AuPdZn2 (space group Fm-3m) was studied in MACE-MPA-0 (machine-learned potential), where its volume per atom equals 15 Å^3/atom.
Within r2SCAN+rVV10, LiCuO2 (space group C2/m) is found to have a volume per atom of 9 Å^3/atom.
Ca2OsH6 (space group Fm-3m) (+1% biaxial strain in the (110) plane) was studied in GGA-PBE, where its volume per atom equals 11 Å^3/atom.
Ti2HgN2 (space group P4mm) was studied in GGA-PBE, where its volume per atom equals 17 Å^3/atom.
When MnPd (Pm-3m) is measured, the volume is 15.63 Å³/atom (diffraction). CsCl-type MnPd was studied in optB88-vdW (remark: not the ground state), where its volume per atom equals 15 Å^3/atom.
Within SevenNet-0 (machine-learned potential), Ca2TiBiO6 (space group Fm-3m) is found to have a volume per atom of 14 Å^3/atom.
InGa2N3 (space group I-4m2) ([001] axis strained uniaxially by +1%) was studied in GGA-PBE, where its volume per atom equals 13 Å^3/atom.
Within GGA-PBE, HfSiC2 (space group P63mc) (+1.5% (0001) biaxial strain) is found to have a volume per atom of 14 Å^3/atom.